Compound	Symmetry	System	Theory	Result	measured
Ba2ZnAs2S6	P21	-	HSE06 hybrid DFT	calculated band gap 2.69 eV	-
monoclinic LaYTi2S6	P21/m	-	r2SCAN meta-GGA	formation energy from the elements -1.99 eV/atom	-
orthorhombic TiTaMoC3	Cmcm	-	r2SCAN meta-GGA	formation energy from the elements -0.65 eV/atom	-
monoclinic MoSi2O7	Cc	-	r2SCAN+U	ρ 2.87 g/cm³; signed distance to the hull of all other phases (positive above) 43 meV/atom	-
TbYSb2	P4/mmm	(110) surface	r2SCAN+rVV10	work function Φ 4.16 eV	-
monoclinic Cu2Mn3O8	C2/m	-	r2SCAN+U	mean atomic volume 10.1 Å^3/atom	volume = 10.04 Å³/atom (diffraction)
X1-Lu2SiO5 (10-2) surface	-	-	r2SCAN meta-GGA	γ_surf 0.87 J/m²	-
TaW2MoTcO15	R3c	-	HSE06 hybrid DFT	calculated band gap 2.42 eV	-
triclinic VSi2O6	P-1	-	r2SCAN meta-GGA	formation energy from the elements -2.83 eV/atom	-
orthorhombic Li4V2O7	P212121	-	HSE06 hybrid DFT	calculated band gap 5.16 eV	-
tetragonal CsSiB2	I4/mmm	-	r2SCAN+rVV10	shear modulus μ 21 GPa; Young's modulus 54 GPa	-
triclinic Cs2K2Ge3Ta2SiO15	P1	-	HSE06 hybrid DFT	calculated smallest valence-to-conduction band separation at the same k-point 5.25 eV	-
Gd2B4O9	P-1	-	r2SCAN meta-GGA	ρ 5.88 g/cm³; signed distance to the hull of all other phases (positive above) -2 meV/atom; cohesive energy 6.93 eV/atom	-
tetragonal SrAgCuSiSe4 (100) surface	I-4	-	r2SCAN+rVV10	ionisation energy 4.94 eV	-
orthorhombic Ga3Al4Sb7	Imm2	-	r2SCAN meta-GGA	hydrogenic donor ionization energy ED 15.4 meV; effective Bohr radius of a hydrogenic donor 34.2 Å; static permittivity εs in the screened Coulomb potential of a point charge 13.4	-
triclinic Mn11ScGe11BO36	P1	-	HSE06 hybrid DFT	formation energy from the elements -1.94 eV/atom	-
Ti2MnCu2Cd2	I4/mmm	(001) surface	r2SCAN meta-GGA	work function Φ 4.13 eV	-
BaLaZr3Os2SnS	P4/nmm	-	r2SCAN meta-GGA	calculated band gap 0.00 eV	-
Sc2AlC	P63/mmc	(10-11) surface	DFT (PBEsol)	γ_surf 1.25 J/m²	-
monoclinic Sr8AlV3O16	C2/m	-	r2SCAN+U	formation energy from the elements -3.07 eV/atom	-
Cu3PSe4	Pmn21	interstitial H	r2SCAN, against HSE06's band edges	defect donor level below the conduction band edge 0.52 eV; acceptor level above the VBM 0.54 eV; depth of the defect's deepest level from the nearer band edge 0.52 eV; ΔE_form(H_i, q = +1, EF = E_VBM) for a H2 gas reservoir 1.26 eV	-
tetragonal CsCa3SiAs	P4/nmm	-	r2SCAN meta-GGA	ρ 2.98 g/cm³; signed distance to the hull of all other phases (positive above) 79 meV/atom; cohesive energy 3.15 eV/atom	-
trigonal Al4Si13C15PN3	P3	-	r2SCAN meta-GGA	mean atomic volume 10.4 Å^3/atom	-
Cs2MgI2Cl2	I4/mmm	-	HSE06 hybrid DFT	calculated smallest valence-to-conduction band separation at the same k-point 4.46 eV	-